Simulation summary

PET-OMat-S (machine-learned potential) predicts that cubic YOF (space group F-43m) (remark: without LO-TO splitting) has a highest zone-center phonon frequency of 412 cm⁻¹. DFT-HSE06 gives LiCu2BiS4 (space group I-42m) (-1.5% (001) biaxial strain) a volume of 20.8 Å³ per atom. DFT-r2SCAN gives Ta2Ru3C2N3 (space group P3m1) a density of 11.19 g/cm³, a mean distance to the nearest neighbour of 2.050 Å, a lattice constant a of 2.958 Å, a lattice constant c of 14.31 Å and a mean distance from the Ru site to its 6 nearest neighbours of 2.253 Å. DFT-r2SCAN gives MgCdSeTe (space group R3m) (pressurized to 1 GPa) a change in volume of -2.174 %. r2SCAN+D3(BJ) gives Zr2TiSnS6Se2 (space group Cm) a density of 4.232 g/cm³, a mean distance to the nearest neighbour of 2.537 Å, a lattice constant a of 24.49 Å, a lattice constant b of 3.637 Å, a lattice constant c of 6.374 Å and a β of the conventional cell of 104.8 °. rev-vdW-DF2 gives ordered Mg0.5Zn0.5Te (space group I-42d) a calculated band gap of 1.73 eV. DFT-HSE06 gives CaZn3SeTe3 (space group R3m) (-0.8% (0001) biaxial strain) a calculated band gap of 2.25 eV. PBEsol+DMFT gives BaNiPF (space group P4/nmm) (+0.8% (001) biaxial strain) a largest lasting moment of a d shell in the paramagnet of 0.028 μB, a largest instantaneous moment of a d shell of 0.917 μB and a mass enhancement of the quasiparticles of 1.115. DFT-r2SCAN gives SnS2 (tin disulfide) (space group Fd-3m) (remark: without LO-TO splitting) a highest zone-center phonon frequency of 322 cm⁻¹. Measurements on SnS2 (P-3m1) find a highest zone-centre phonon of 339 cm⁻¹ (single crystal, room-temperature far-infrared reflectivity). DFT-PBEsol gives Ca6Se3TeS2 (space group C2/m) a formation energy of -2.01 eV per atom. HSE06+D3 predicts that 3R-molybdenum diselenide (uniaxial strain ε = -2% along [11-20]) has a lattice constant a of 3.260 Å, a lattice constant c of 19.71 Å, a density of 7.061 g/cm³, a mean distance to the nearest neighbour of 2.495 Å, a shortest distance from Se to its first shell of neighbours of 2.495 Å and a longest distance from Se to its first shell of neighbours of 2.512 Å. When unstrained MoSe2 (3-layer polytype, R3m) is measured, a = 3.292, c = 19.392 Å (powder). When unstrained MoSe2 (P63/mmc) is measured, the density is 6.9 g/cm³. r2SCAN+SOC predicts that Ca4PdPtAu2P4 (space group Imm2) has a volume of 20.3 Å³ per atom.